First-principles data

compound, symmetry, theory, result, experiment
cementite (triiron carbide), Pnma, r2SCAN0, cell length a 5.252 Å; lattice parameter b 6.599 Å; c 4.862 Å, "a = 5.084, b = 6.739, c = 4.514 Å (80 K, diffraction, on the paper's own axes)"
rock-salt caesium fluoride, -, B3LYP, cell length a 6.142 Å, "a = 6.01 Å (rock-salt, 298 K)"
IrO2, P42/mnm, optB86b-vdW, cell length a 4.499 Å; c 3.176 Å, "a = 4.49, c = 3.14 Å (rutile)"
A15 Mo3Ga, -, OFR2, cell length a 4.920 Å, a = 4.943 Å (β-W type)
Tl2Hg3Te4, C2/c, DFT-r2SCAN, "cell length a 13.045 Å; lattice parameter b 7.418 Å; c 14.267 Å; ∠(a, c) 117.31 deg", -
zircon-type gadolinium orthovanadate, -, r2SCANh, cell length a 7.202 Å; c 6.330 Å, "a = 7.199, c = 6.335 Å (powder)"
CsH2PO4, P21/m, vdW-DF-cx, "cell length a 4.919 Å; lattice parameter b 6.267 Å; c 7.875 Å; ∠(a, c) 108.59 deg", "a = 7.912, b = 6.383, c = 4.88 Å (X-ray diffraction, on the paper's own axes)"
Ba3Tb2P4S16, Pbcn, RPBE, cell length a 19.976 Å; lattice parameter b 10.671 Å; c 13.086 Å, "a = 19.113, b = 10.261, c = 12.616 Å (293 K, diffraction, on the paper's own axes)"
double perovskite Ca2InNbO6, -, HSE06+D3, "cell length a 5.456 Å; lattice parameter b 5.671 Å; c 9.564 Å; ∠(a, c) 124.97 deg", -
Be4B (tetraberyllium boride), P4/nmm, r2SCAN+rVV10, cell length a 3.347 Å; c 6.997 Å, "a = 3.365, c = 7.05 Å (tetragonal)"
GdPt, Pnma, r2SCANh, cell length a 7.136 Å; lattice parameter b 4.530 Å; c 5.590 Å, "a = 7.164, b = 4.458, c = 5.574 Å (diffraction, on the paper's own axes)"
chalcopyrite lithium indium ditelluride, -, DFT-r2SCAN, cell length a 6.496 Å; c 12.663 Å, "a = 6.398, c = 12.46 Å"